DFT (PBEsol) gives SiC (space group P3m1) (-0.75% biaxial strain in the (0001) plane) a cell volume per atom of 11 Å3/atom. As measured, unstrained SiC (R3m) has a volume of 10.35 Å³/atom (diffraction).
GFN1-xTB (tight binding) predicts that zinc-blende AlAs (space group F-43m) (-0.5% uniaxial strain along [111]) has a cell volume per atom of 22 Å3/atom. Experimentally, unstrained AlAs (F-43m) has a volume of 22.67 Å³/atom (diffraction).
DFT (r2SCAN) predicts that BInN<sub>2</sub> (space group P-4m2, tetragonal) (under biaxial strain of -3% in the (001) plane) has a cell volume per atom of 10 Å3/atom.
BLYP gives WNb2 (space group P-3m1) a cell volume per atom of 18 Å3/atom.
GFN1-xTB (tight binding) gives GeSi<sub>3</sub> (space group P-4m2, tetragonal) (under biaxial strain of -0.8% in the (001) plane) a cell volume per atom of 22 Å3/atom.
revPBE predicts that B2 AlPt (space group Pm-3m, cubic) has a cell volume per atom of 15 Å3/atom.
PET-OMAD-S (machine-learned potential) predicts that Cu3Au-type Au<sub>3</sub>Li has a cell volume per atom of 16 Å3/atom. Experimentally, Au3Li (Pm-3m) has a volume of 15.68 Å³/atom (diffraction).
vdW-DF2 predicts that bcc elemental sodium (under biaxial strain of -1% in the (110) plane) has a cell volume per atom of 35 Å3/atom. Measurements on unstrained Na (Im-3m) find a volume of 39.49 Å³/atom (293 K, diffraction).
SevenNet-0+D3(BJ) (machine-learned potential) gives rock-salt NaCl (space group Fm-3m, cubic) (under biaxial strain of -0.75% in the (001) plane) a cell volume per atom of 21 Å3/atom. In experiments on unstrained NaCl (Fm-3m), the volume is 22.43 Å³/atom (298 K, diffraction).
optB88-vdW gives diplatinum silicide (Pt<sub>2</sub>Si) (space group I4/mmm, tetragonal) (at 5 GPa) a cell volume per atom of 16 Å3/atom. In the lab, Pt2Si (I4/mmm) at ambient pressure shows a volume of 15.49 Å³/atom (diffraction).
revPBE gives bcc elemental barium a cell volume per atom of 67 Å3/atom. In experiments on it, the volume is 63.44 Å³/atom (300 K, diffraction).
DFT (r2SCAN) predicts that GeSiSn<sub>2</sub> (space group P-4m2, tetragonal) (uniaxial [001] strain of +2%) has a cell volume per atom of 28 Å3/atom.